First-principles data

monoclinic SrCrO4
functional: r2SCAN
incompressibility: 61 GPa

triclinic Cs8Au8RuI15Br8 [P1]
functional: r²SCAN+rVV10
incompressibility: 16 GPa

CrB-type VB [Cmcm]
functional: r2SCAN
elongation ratio of the Wulff shape: 1.05
equilibrium morphology flatness: 1.03
percentage of total facet area from the dominant form in the equilibrium morphology: 53.4 %
weighted surface energy γ̄ (Wulff shape): 3.77 J/m2
formation energy ΔEf for a 5 nm crystallite: -0.647 eV per atom
particle sphericity from the Wulff construction: 0.93

rock-salt SnSe [Fm-3m], (100) surface
functional: r²SCAN+rVV10
ionization potential (IP): 4.02 eV
experiment: SnSe (orthorhombic (GeS-type, Pnma)): ionisation energy = 4.92 eV ((100) face, XPS secondary cut-off)

orthorhombic magnesium indium bromide (MgInBr3) [Pnma]
functional: r²SCAN+rVV10
heat of formation: -1.32 eV per atom

cubic barium magnesium cadmium telluride (BaMg3Cd12Te16) [I-43m]
functional: HSEsol
volume per atom: 34.9 Å3/atom

CeRh2Au [Fm-3m]
functional: r2SCAN
volume per atom: 17.7 Å3/atom

monoclinic Na-Cu-Zn-Ga compound NaCuZnGa3 [C2/m]
functional: r2SCAN
rigidity modulus: 42 GPa
elastic modulus: 102 GPa

tetragonal AgCuHgSiS4 [I-4]
functional: r²SCAN+rVV10
elongation ratio of the Wulff shape: 1
equilibrium morphology flatness: 1.143
percentage of total facet area from the dominant form in the equilibrium morphology: 55 %
weighted surface energy γ̄ (Wulff shape): 0.55 J/m2
formation energy ΔEf for a 5 nm crystallite: -0.360 eV per atom
particle sphericity from the Wulff construction: 0.94

TaPd12Sn3 [P4/mmm]
functional: r2SCAN
volume per atom: 15.8 Å3/atom

tetragonal Ti-Fe-Cu compound Ti8FeCu3(111) slab [P4/mmm], non-spin-polarized
functional: r2SCAN
surface energy σ: 2.22 J/m2

orthorhombic hafnium titanium nitride (HfTi2N3) [Immm]
functional: PBEsol
rigidity modulus: 180 GPa
elastic modulus: 446 GPa

cubic barium strontium titanium oxide (BaSr7Ti8O24) [Pm-3m]
functional: r2SCAN
heat of formation: -3.44 eV per atom

orthorhombic Ta-Be-Zn compound TaBeZn(101) slab [Imma]
functional: r2SCAN
surface energy σ: 2.49 J/m2

tetragonal Sc-Cu-In compound ScCuIn2 [I4/mmm]
functional: r2SCAN
surface energy for the energetically favored orientation and termination: 0.69 J/m2
work function of the most stable termination of the lowest-energy surface: 4.34 eV

ScAsO3 [R3c], (10-17) surface
functional: r2SCAN
remark: perhaps lowered by a distortion
surface energy σ: 0.20 J/m2